Calculated properties

* Cd3Y (Fm-3m), at 3 GPa: SevenNet-l3i5 (machine-learned potential) volume 22 Å³/atom [measured: Cd3Y (Fm-3m) at ambient pressure: volume = 25.45 Å³/atom (diffraction)]
* InGaNAs (R3m), -1% biaxial strain in the (11-20) plane: DFT (LDA) volume 18 Å³/atom
* GaS (Fm-3m): DFT-r2SCAN volume 18 Å³/atom [measured: GaS (P63/mmc): volume = 21.57 Å³/atom (diffraction)]
* Ga2SeS (P-6m2): PBE+D4 volume 23 Å³/atom